Simulation summary

Within r2SCAN+SOC, the (100) Pt2GeSi surface in Pmc21 (t_film = 9.1 Å) is found to have a work function of 4.9 eV.
Within vdW-DF2, the (0001) surface of titanium bismuth nitride Ti6Bi2N in P-3m1 (t_film = 4.8 Å) is found to have a work function of 4.2 eV.
The (101) surface of Ti4CoSn intermetallic in P4/mcc (t_film = 8.0 Å) was studied in LDA, where its work function equals 4.1 eV.
The (10-10) surface of YbHg3 intermetallic in P63/mmc (t_film = 11.2 Å) was studied in GGA-PBEsol, where its work function equals 3.3 eV.
Within GGA-PBEsol, the (110) surface of TiMo3 in Fm-3m (6.6 Å film) is found to have a work function of 4.7 eV.
The (10-10) surface of SrAu2In intermetallic in P63/mmc (t_film = 12.4 Å) was studied in r2SCAN+SOC, where its work function equals 3.2 eV.
Within BEEF-vdW, the (110) surface of titanium nickel silicide Ti2Ni3Si4 in Cmce (t_film = 7.0 Å) is found to have a work function of 4.8 eV.
A (100) film of SrCo2Ga2 (about 10 Å thick) was studied in GGA-PBEsol, where its work function equals 3.4 eV.
the (311) Cu3Au-type TiPt3 surface (t_film = 3.5 Å) was studied in r²SCAN, where its work function equals 4.8 eV. Experiment gives TiPt3 (Pm-3m) a work function of 5.02 eV (single crystal, (111) face, ultraviolet photoelectron spectroscopy).
the (110) niobium diphosphide surface in C2/m (t_film = 9.0 Å) was studied in GGA-PBEsol, where its work function equals 5.0 eV.
The (101) surface of YSc2Pd3 intermetallic in P4/mmm (t_film = 9.4 Å) was studied in GGA-PBEsol, where its work function equals 3.5 eV.
The (10-10) surface of zirconium iridium phosphide ZrIrP in P-62m (t_film = 16.6 Å) was studied in GGA-PBEsol (remark: doubtful: the cell's symmetry or starting geometry may have kept it from a lower structure), where its work function equals 3.5 eV.
The (001) surface of CrNi2 intermetallic in I4/mmm (t_film = 21.3 Å) was studied in HISS, where its work function equals 4.2 eV.
The (100) surface of Hf2TaNbGe2 in Immm (5.7 Å film) was studied in HSE03, where its work function equals 4.0 eV.
Within r²SCAN, the (110) surface of yttrium nickel phosphide Y2NiP in Amm2 (t_film = 8.3 Å) is found to have a work function of 3.1 eV.
A (001) film of La8PdSn2 (about 13 Å thick (on the ordered crystal's own axes), with Lu for the outermost La) was studied in GGA-PBEsol, where its work function equals 3.3 eV.
Within HSE, the (110) surface of Hf2MnRh in P4/mmm (4.5 Å film) (remark: doubtful) is found to have a work function of 3.9 eV.
Within GGA-PBEsol, the (10-11) Eu2O2S surface in P-3m1 (t_film = 8.9 Å) is found to have a work function of 2.5 eV.
Within HSE, the (001) surface of Sr2Ga3 intermetallic in Cmcm (t_film = 4.3 Å) (remark: doubtful) is found to have a work function of 2.6 eV.
Within GGA-PBEsol, a (110) film of Ce4N2Se3 (about 8 Å thick) is found to have a work function of 3.1 eV.
The (010) surface of niobium iridium palladium silicide Nb2IrPdSi2 in Pmc21 (t_film = 14.6 Å) was studied in HSE, where its work function equals 4.5 eV.
Within vdW-DF3-opt1, the (101) surface of VPt3Zn2 intermetallic in P4/mmm (t_film = 10.7 Å) is found to have a work function of 5.0 eV.
The (110) surface of Ca3Mg4Sc intermetallic in P4/mmm (t_film = 8.0 Å) was studied in HSE, where its work function equals 3.3 eV.
A (101) thin film of ZrCo2Ni4 intermetallic (thickness t ≈ 11 Å (ordered-cell indices)) was studied in GGA-PBEsol, where its work function equals 5.0 eV.